First-principles data

Compound, Space group, Theory, Remark, Volume [Å³/atom], experiment
ZnS2C2O6F6, R-3, MACE-MPA-0+D3(BJ) (machine-learned potential), -, 13.6, -
CaMg3Cu3, "P6_3/m, No. 176", r2SCAN, -, 19.3, -
Ni2ZnPb4, "C2/m, No. 12", HISS, -, 21.5, -
Cu4Al, "I4/m, No. 87", r2SCAN, -, 11.9, -
TaWNb2Si4P4, "I4mm, No. 107", r2SCAN, -, 14.9, -
FeCoNi10, "C2/m, No. 12", MACE-MPA-0 (machine-learned potential), -, 11.0, -
SnO2, P42/nmc, PBEsol, -, 11.4, SnO2 (P42/mnm): volume 11.91 Å³/atom (diffraction)
SrAl2Te4, "I422, No. 97", HSE06, -, 33.5, -
Ti4Mn4VFe3Al4, "P-43m, No. 215", PBEsol, doubtful, 12.7, -
YScAsTe, "R3m, No. 160", r2SCAN, -, 25.0, -
CdCo2F6, "P-31m, No. 162", r2SCAN, -, 12.7, -
Y3Sc2, "C2/c, No. 15", PET-MAD-S 1.6 (machine-learned potential), -, 30.0, -
Pb2Sb2O4ICl, Amm2, MS0, -, 21.1, -
CaPt2Ga2, "I4/mmm, No. 139", r2SCAN, -, 19.0, -
AlB7N4P4, "Cm, No. 8", r²SCAN+D3(BJ), -, 10.9, -
La2Se3S, "Imm2, No. 44", PBEsol, -, 27.7, -